Calculations on a (110)-oriented B2 MgSc surface in No. 221 (film thickness 7.6 Å) with RPBE (remark: doubtful: it includes the strain energy of another functional's geometry) yield a specific surface energy of 1.02 J/m2.
With rigid-ion Morse (force field), we obtain for a (001)-oriented m-ZrO2 surface (film thickness 5.3 Å) a specific surface energy of 2.24 J/m2. In experiments on ZrO2 (monoclinic, P21/c), the mean surface energy is 2.9 J/m² (surface enthalpy, hydrated surface, averaged over facets, calorimetry on nanoparticles).
Calculations on a sheet of HfTaSe2Te2 in Pm (3 layers) with rVV10 (remark: doubtful) yield a work function Φ of 4.81 eV.
Calculations on L11 CoPt in No. 166 with GGA-PBE yield an E_form of -0.03 eV/atom. Experiment gives CoPt (P4/mmm) a formation enthalpy of -25 kJ/mol (thermochemical compilation).
Calculations on cuprostibite (Cu2Sb) (with -1.5% equibiaxial strain applied parallel to (001)) with PBE+D3(BJ) yield an average DOS within approximately ±0.4 eV of the Fermi level of 0.300 states/eV per atom.
With GGA-PBE, we obtain for cubic In3Sn in No. 225 a mean atomic volume of 27.6 Å³ per atom.
Calculations on Na4Ag2SbAs in Amm2 with GGA-PBE (remark: doubtful) yield an electron effective mass m* of 0.20 m_e.
Calculations on HfGeO4 in P21/m with DFT-LDA yield an electron effective mass m* of 0.50 m_e.
With DFT-LDA, we obtain for monoclinic NbMo2S3Se3 in No. 8 an average DOS within approximately ±0.2 eV of the Fermi level of 0.365 states/eV per atom.
With GGA-PBEsol, we obtain for a B_i[0] center in WC-type WN (W-rich environment, 36 atoms per supercell) an energy of formation of 3.07 eV.
Calculations on a Va_S[0] center in a sheet of Al2SeS (36 atoms per supercell) with DFT-LDA yield a calculated width of the largest electronic gap close to EF of 1.196 eV and a calculated energy gap between occupied and unoccupied states of 1.196 eV.
With GGA-PBE, we obtain for the (110) surface of γ-TiAl in P4/mmm (14.0 Å film) a specific surface energy of 1.65 J/m2.
Calculations on triclinic Fe4Pt4Ni3Pd in No. 1 with r2SCAN meta-GGA yield an average DOS within approximately ±0.4 eV of the Fermi level of 0.742 states/eV per atom, a spin polarization around the Fermi energy of -59.67 % and a largest single-site spin moment (m_max) of 3.290 μB.
Calculations on a Va_O[0] center (next to 1 Ge and 2 Si) in monoclinic GeSiO4 in No. 14 (36 atoms per supercell) with HSE06 hybrid DFT yield a calculated width of the largest electronic gap close to EF of 3.764 eV and a calculated energy gap between occupied and unoccupied states of 3.764 eV.
Calculations on a neutral Al vacancy (next to 6 Al and 6 Cu) in eta2-AlCu in C2/m (30-atom cell) with DFT-LDA yield an average DOS within approximately ±0.4 eV of the Fermi level of 0.233 states/eV per atom.
Calculations on the (100) surface of Ga2S2Te in I41md (14.5 Å film) with PBE+D3(BJ) yield an ionization potential of 5.21 eV.
With DFT-LDA, we obtain for a (010) film of SrCaH4 (about 14 Å thick (on the ordered crystal's own axes), with F for the outermost H) an ionization potential of 4.02 eV.
With GGA-PBE, we obtain for a (100)-oriented tetragonal Zr3Si2 surface in No. 127 (film thickness 3.6 Å) an average nearest-neighbor distance of 2.654 Å, an extent of the slab's atomic coordinates along the surface normal of 2.080 Å and a closest atom–atom distance of 2.449 Å.
With PBE0@PBE, we obtain for a (100)-oriented polar orthorhombic HfO2 surface in No. 29 (film thickness 10.4 Å) an electron affinity (EA) of 2.08 eV. Experiment gives HfO2 (phase not stated) an electron affinity of 2.5 eV.
Calculations on the (100) surface of Ta4WC5 in I4/m (14.1 Å film) with GGA-PBE yield a work function Φ of 3.86 eV.
Calculations on a neutral Fe vacancy in InFeO3 in P63/mmc (30-atom cell) with GGA-PBE yield an average DOS within approximately ±0.4 eV of the Fermi level of 0.395 states/eV per atom, a spin polarization around the Fermi energy of -55.44 %, a total magnetization of the cell of 13.47 μB and a largest single-site spin moment (m_max) of 2.771 μB.
Calculations on a (001) film of CsI (ca. 12 Å thick, outermost cesium exchanged for rubidium) with r2SCAN meta-GGA yield a calculated lowest direct band-gap energy E_dir of 4.386 eV.
With GGA-PBE, we obtain for Fe2VN3 in P3m1 an average DOS within approximately ±0.2 eV of the Fermi level of 0.659 states/eV per atom, a spin polarization around the Fermi energy of 29.01 % and a largest single-site spin moment (m_max) of 0.608 μB.
With DFT-LDA, we obtain for a sheet of NbWS4 in C2/m (1 layer) an average DOS within approximately ±0.2 eV of the Fermi level of 0.463 states/eV per atom.